DFT results

Li2Ca5Sc4O10 [No. 166] was studied in r2SCAN meta-GGA, where its polarization contrast in reflectance at 555 nm equals 12 points.
Ru2NbIn [No. 225] (temperature: 300) was studied in Boltzmann equation in PET-MAD, on a structure that the potential relaxed and DFT didn't, where its orientationally averaged κph at T = 300 K from the BTE with MLIP force constants equals 18.75 W/m-K, its maximum directional lattice thermal conductivity κ_lat at T = 300 K (BTE with MLIP force constants) equals 18.75 W/m-K, its κL along the lowest-κ direction at 300 K (MLIP, BTE) equals 18.75 W/m-K, its κph anisotropy ratio (max/min, 300 K, MLFF + BTE) equals 1.00, its Tr(κL)/3 of the isotope-pure crystal at 300 K from the phonon Boltzmann equation with an ML interatomic potential equals 21.09 W/m-K and its MLIP-predicted mean relative line width of the phonon modes at 300 K from the Peierls-Boltzmann equation equals 0.37 %.
GeTe [P63mc] was studied in HSE06 with spin-orbit coupling, where its computed band gap equals 0.45 eV. In the lab, GeTe (amorphous) shows an optical gap of 0.7 eV (298 K, Tauc gap).
SnTa2O6 [No. 15] was studied in r²SCANh, where its computed band gap equals 3.04 eV.
CuBeAlO3 [No. 156] (temperature: 300, grain: 20) was studied in r2SCAN meta-GGA, where its max. principal κL (300 K, BTE, r2SCAN) equals 75.05 W/m-K, its average LTC at 300 K excluding isotope scattering, from r2SCAN Boltzmann transport calculations equals 69.71 W/m-K, its four-phonon scattering fraction for heat-carrying modes at 300 K from the Boltzmann transport equation with r2SCAN equals 6.4 %, its thermal-conductivity-weighted median phonon mean free path at 300 K from r2SCAN BTE calculations equals 63.2 nm, its a-axis lattice thermal conductivity at 300 K (r2SCAN, phonon BTE) equals 75.05 W/m-K and its r2SCAN lattice thermal conductivity κL in the b direction at 300 K from the phonon Boltzmann equation equals 75.05 W/m-K.
Ba3MgNb2O9 (barium magnesium niobium oxide) [No. 164] was studied in r2SCAN meta-GGA, where its mean atomic volume equals 13.7 Å3/atom. In experiments on Ba3MgNb2O9 (P-3m1), the volume is 13.65 Å³/atom (diffraction).
CdTeO3 [Pbca] was studied in r²SCAN+rVV10, where its shear modulus G equals 14 GPa and its Young's modulus (Y) equals 38 GPa.
Within r²SCAN+rVV10, CdTe3 [No. 15] (temperature: 300) is found to have a max. principal κL (300 K, BTE, r2SCAN) of 0.49 W/m-K, an average LTC at 300 K excluding isotope scattering, from r2SCAN Boltzmann transport calculations of 0.47 W/m-K, a four-phonon scattering fraction for heat-carrying modes at 300 K from the Boltzmann transport equation with r2SCAN of 11.3 %, a thermal-conductivity-weighted median phonon mean free path at 300 K from r2SCAN BTE calculations of 14.7 nm, an a-axis lattice thermal conductivity at 300 K (r2SCAN, phonon BTE) of 0.45 W/m-K and a r2SCAN lattice thermal conductivity κL in the b direction at 300 K from the phonon Boltzmann equation of 0.47 W/m-K.
The (0001) surface of MoTe2 [R-3m] was studied in r²SCAN+rVV10, where its ionization potential (IP) equals 5.03 eV. Experimentally, MoTe2 (P63/mmc) has an ionisation energy of 4.9 eV ((0001) face, photoemission).
Zr2NbO2N3 [No. 36] was studied in r2SCAN meta-GGA, where its E_f equals -2.30 eV atom⁻¹.
Within r²SCAN+rVV10, CsAg3Hg2SnAs4Se12 [No. 1] is found to have a mean atomic volume of 28.2 Å3/atom.
Within HSE06, with r²SCAN's spin-orbit correction, Rb2Ce2S5 [Cmce] is found to have a computed photodiode band gap of 1.33 eV.
MgTi3N [Pm-3m] was studied in r²SCAN, from the Fermi surface, where its mean plasma frequency equals 3.25 eV.
Within HSE06 hybrid DFT, 2H-zinc monosulfide is found to have a mean atomic volume of 20.0 Å3/atom. In experiments on it, the volume is 19.81 Å³/atom (diffraction).
GaNbO4 (gallium orthoniobate) [No. 12] was studied in r²SCAN+rVV10, where its magnetic moment equals 0.00 μ_B/atom.
Within Boltzmann equation in r²SCAN, with Sn's mass set to 178.5, La2Sn2O5S2 [No. 139] (temperature: 300, mass of: Sn, mass: 178.5) is found to have an average frequency-normalised phonon broadening at 300 K from Boltzmann transport in r2SCAN with a modified mass for one element of 12.4 %.
Within r²SCAN+rVV10, olivine-type Ca2GeS4 is found to have a shear modulus G of 20 GPa and a Young's modulus (Y) of 51 GPa.
Within r2SCAN meta-GGA, a (01-15)-oriented Sc2B2Se surface [No. 166] is found to have a surface energy of 0.97 J/m2.
Within r2SCAN meta-GGA, SbAs3O6 [No. 161] is found to have a calculated density of 4.58 g/cm^3, an energy relative to competing phases of 82 meV/atom and an atomization energy per atom of 4.05 eV atom⁻¹.
rock-salt cadmium(II) selenide was studied in r²SCANh, where its E_f equals -0.69 eV atom⁻¹. In the lab, CdSe (P63mc) shows a formation enthalpy of -144.8 kJ/mol.
TiTaN2 [No. 194] was studied in DFT (PBEsol), where its mean atomic volume equals 9.9 Å3/atom.
CoV2O6 [Pbcn] was studied in r²SCAN+U, where its calculated density equals 4.74 g/cm^3 and its energy relative to competing phases equals 10 meV/atom.
Within r²SCAN+rVV10, the (100) surface of rock-salt SnSe [Fm-3m] is found to have an ionization potential (IP) of 4.02 eV. In the lab, SnSe (orthorhombic (GeS-type, Pnma)) shows an ionisation energy of 4.92 eV ((100) face, XPS secondary cut-off).
ZrMo6O20 [P-1] was studied in rev-vdW-DF2, where its mean atomic volume equals 14.8 Å3/atom.